First-principles data

r2SCAN meta-GGA gives Pb4SnSe2Te3 (R3m, no. 160) (-4.5% biaxial strain in the (0001) plane) a lowest optical phonon at the zone centre (negative if imaginary) of -29.49 cm⁻¹. DFT (PBEsol) predicts that Sr6SbAs2Br3 (C2/m) has a formation energy of -1.60 eV per atom. RPA@r2SCAN predicts that Li2SiSSe2 (Imm2, no. 44) has a formation energy of -1.06 eV per atom. HSE06 hybrid DFT gives Au2Al (Cmc21) a formation energy of -0.32 eV per atom. In experiments on Au2Al (γ), the formation enthalpy is -104.7 kJ/mol. HSE06 hybrid DFT predicts that Na4AgCl5 (R-3m) has a calculated smallest direct gap of 4.536 eV. mBEEF predicts that AlB2-type ScB2 (P6/mmm, no. 191) has a formation energy of -0.84 eV per atom. In experiments on ScB2 (P6/mmm), the formation enthalpy is -63.3 kcal/mol (298 K). DFT-LDA predicts that Ti4GaIn (P-6m2, no. 187) has a density of states within about 0.2 eV of the Fermi level of 1.243 states/eV per atom. DFT (PBEsol) gives RbKZn2P2 (P-3m1, no. 164) a density of 3.567 g/cm³, a mean distance to the nearest neighbour of 2.724 Å, a lattice constant a of 4.052 Å, a lattice constant c of 10.39 Å and a mean distance from the P site to its 3 nearest neighbours of 2.340 Å. r2SCAN+rVV10 gives Si2Te3 (R-3m) a density of states within about 0.2 eV of the Fermi level of 0.440 states/eV per atom. HISS gives L21 VRu2Ga a lowest optical phonon at the zone centre (negative if imaginary) of 223.0 cm⁻¹. GFN1-xTB (tight binding) gives Ga4P3As (P3m1) (-0.5% biaxial strain in the (11-20) plane) a volume of 22.7 Å³ per atom. r2SCAN meta-GGA predicts that ScVO4 (P2/c, no. 13) has a volume of 10.3 Å³ per atom. In experiments on ScVO4 (I41/amd), the volume is 11.72 Å³/atom (diffraction). rev-vdW-DF2 gives CaF2-type PtAl2 (+2.4% uniaxial strain along [111], other dimensions held) (remark: without LO-TO splitting) a highest zone-center phonon frequency of 278 cm⁻¹. r2SCAN meta-GGA gives PbZn3TeSe3 (Pm, no. 6) a mean electron effective mass of 0.31 electron masses. HSEsol predicts that YScZn2 (P4/mmm, no. 123) has a volume of 20.2 Å³ per atom. HSE06 hybrid DFT gives TiNb2TaC3 (R3m, no. 160) (remark: doubtful: it includes the strain energy of another functional's geometry) a formation energy of -0.74 eV per atom. r2SCAN meta-GGA predicts that AgAuAlAsS4 (P1, no. 1) has a formation energy of -0.41 eV per atom. HSE06 hybrid DFT gives BeAg2SnTe4 (I-42m, no. 121) (remark: doubtful) a calculated band gap of 0.36 eV. DFT (PBEsol) predicts that Ag2SiTe3 (P2_1/c, no. 14) has a formation energy of -0.02 eV per atom. DFT (PBEsol) predicts that Cd2HgSe3 (Cc, no. 9) (-1.5% biaxial strain in the (001) plane) (remark: without LO-TO splitting) has a highest zone-center phonon frequency of 194 cm⁻¹. DFT (PBEsol) predicts that VGeSi (I4mm, no. 107) has an elastic constant C13 of 85.66 GPa, an elastic constant C33 of 343.9 GPa, an elastic constant C44 of 178.3 GPa, a Poisson's ratio (Hill average) of 0.192, a longitudinal speed of sound in a polycrystal of 7.298 km/s and a transverse speed of sound in a polycrystal of 4.504 km/s. r2SCAN+D3(BJ) gives RhAu (I4_1/amd, no. 141) a calculated band gap of 0.00 eV. r2SCAN meta-GGA predicts that In2Al2AsSb3 (Pmm2) has a volume of 30.4 Å³ per atom. DFT (PBEsol) gives InAl3P3Bi (P3m1, no. 156) (at 3 GPa) a volume of 23.1 Å³ per atom.